[r²SCAN] La2FeSn4 (space group Amm2): incompressibility = 59 GPa
[r²SCAN+rVV10] copper disulfide (CuS₂) (space group Pa-3): incompressibility = 92 GPa; vs lab value: bulk modulus = 99 GPa (powder, synchrotron X-ray diffraction in a diamond anvil cell to 29.6 GPa)